{"formula": "monoclinic Sr₂ZrIrO₆", "sg": "C2/m", "case": "at a pressure of 4 GPa", "xc": "PBEsol", "mean atomic volume [A^3/atom]": 13}
{"formula": "AlB2", "sg": "P6/mmm", "xc": "r2SCAN", "mean atomic volume [A^3/atom]": 8}
{"formula": "orthorhombic La₄PtZn₂Pd", "sg": "Pmm2", "xc": "r2SCAN", "mean atomic volume [A^3/atom]": 27}
{"formula": "monoclinic BiBr₃", "sg": "P2₁/c", "xc": "r²SCAN+D3(BJ)", "mean atomic volume [A^3/atom]": 36, "experiment": "BiBr3 (C2/m): volume 36.37 Å³/atom (diffraction)"}
{"formula": "trigonal Sn₃S₂Te₄", "sg": "P3m1", "xc": "r²SCAN+D3(BJ)", "mean atomic volume [A^3/atom]": 29}
{"formula": "hexagonal Ti₄InPbN₂", "sg": "P6̄m2", "case": "-2.4% (0001) biaxial strain", "xc": "r2SCAN", "mean atomic volume [A^3/atom]": 15}
{"formula": "tetragonal Hf₂ZnAl", "sg": "P4/mmm", "xc": "LDA", "mean atomic volume [A^3/atom]": 17}
{"formula": "monoclinic Li₄LuSc₃Te₈", "sg": "C2/m", "xc": "PBEsol", "mean atomic volume [A^3/atom]": 25}
{"formula": "VRh", "sg": "P4/mmm", "case": "at 6 GPa", "xc": "rMS-RPBEl", "mean atomic volume [A^3/atom]": 13, "experiment": "VRh (P4/mmm) at ambient pressure: volume 13.58 Å³/atom (diffraction)"}
{"formula": "rhombohedral CuO", "sg": "R3m", "xc": "r2SCAN", "mean atomic volume [A^3/atom]": 11, "experiment": "CuO (C2/c): volume 9.85 Å³/atom (diffraction)"}
{"formula": "orthorhombic Hf₂ZrCo", "sg": "Cmc2₁", "xc": "r2SCAN", "mean atomic volume [A^3/atom]": 19}
{"formula": "monoclinic Bi₂Te₃", "sg": "C2", "xc": "PET-MAD-S 1.6+D3(BJ) (machine-learned potential)", "mean atomic volume [A^3/atom]": 36, "experiment": "Bi2Te3 (R-3m): volume 33.95 Å³/atom (diffraction)"}